{"compound": "GaSiCN", "space_group": "R3m, No. 160", "method": "r²SCANh", "volume [Å³/atom]": 10.7}
{"compound": "lithium indium disulfide", "space_group": "P3m1, No. 156", "method": "DFT-r2SCAN", "volume [Å³/atom]": 20.5, "experiment": "LiInS2 (Pna21): volume 22.43 Å³/atom (diffraction)"}
{"compound": "GdInWO6", "space_group": "Pna21", "method": "DFT-r2SCAN", "volume [Å³/atom]": 12.7}
{"compound": "Pb8MnTi7O24", "space_group": "P4mm, No. 99", "method": "DFT-r2SCAN", "volume [Å³/atom]": 12.9}
{"compound": "KMnSe2", "space_group": "R-3m", "method": "DFT-r2SCAN", "volume [Å³/atom]": 24.4}
{"compound": "Sc7Se3S5", "space_group": "R3m, No. 160", "method": "revTPSS", "volume [Å³/atom]": 19.4}
{"compound": "GaAl4N5", "space_group": "P3m1", "method": "DFT-r2SCAN", "volume [Å³/atom]": 10.6}
{"compound": "Ba2SrAl6Si2O16", "space_group": "C2", "method": "DFT-r2SCAN", "volume [Å³/atom]": 14.6}
{"compound": "Rb7Th2PSe10", "space_group": "Cm, No. 8", "method": "r²SCAN+rVV10", "volume [Å³/atom]": 34.5}
{"compound": "IrSiAs3", "space_group": "Pc, No. 7", "method": "DFT-r2SCAN", "volume [Å³/atom]": 18.4}
{"compound": "MoAs", "space_group": "P-6m2", "method": "DFT-r2SCAN", "volume [Å³/atom]": 16.1}
{"compound": "Ca4CrV3O12", "space_group": "I4_1/a, No. 88", "method": "r²SCAN+U", "volume [Å³/atom]": 12.5}
{"compound": "K7LiTe", "space_group": "P-6m2, No. 187", "method": "DFT-r2SCAN", "volume [Å³/atom]": 61.8}
{"compound": "Ag3HgPO4", "space_group": "P1, No. 1", "method": "HSEsol", "volume [Å³/atom]": 14.3}
{"compound": "Pb2SnTa4O13", "space_group": "Cm, No. 8", "method": "DFT-PBEsol", "volume [Å³/atom]": 14.7}
{"compound": "ThMoTcGe2", "space_group": "I-4m2, No. 119", "method": "DFT-PBEsol", "volume [Å³/atom]": 18.5}
{"compound": "YSi2", "space_group": "P6/mmm", "method": "DFT-r2SCAN", "volume [Å³/atom]": 19.1, "experiment": "volume 17.71 Å³/atom (diffraction)"}
{"compound": "Ba2Mg3F10", "space_group": "C2/m", "method": "DFT-r2SCAN", "volume [Å³/atom]": 13.2}
{"compound": "Ca4Tm9H4O8F15", "space_group": "P6_3mc, No. 186", "method": "DFT-r2SCAN", "volume [Å³/atom]": 12.3}
{"compound": "mercury(II) selenide", "space_group": "P4_2/mnm, No. 136", "method": "r²SCAN+D4", "volume [Å³/atom]": 30.8, "experiment": "HgSe (F-43m): volume 28.15 Å³/atom (diffraction)"}
{"compound": "LiGaAlSnSb", "space_group": "R3m, No. 160", "method": "r²SCAN+rVV10", "volume [Å³/atom]": 24.5}
{"compound": "stannite Cu2CdSnSe4", "space_group": "I-42m", "method": "r²SCAN+rVV10", "volume [Å³/atom]": 24.2, "experiment": "volume 24.26 Å³/atom (diffraction)"}
{"compound": "ordered Sn0.5Ge0.5Te", "space_group": "R-3m, No. 166", "method": "DFT-r2SCAN", "volume [Å³/atom]": 31.8}
{"compound": "Ca2Pd6Be", "space_group": "Fm-3m, No. 225", "method": "DFT-r2SCAN", "volume [Å³/atom]": 16.4}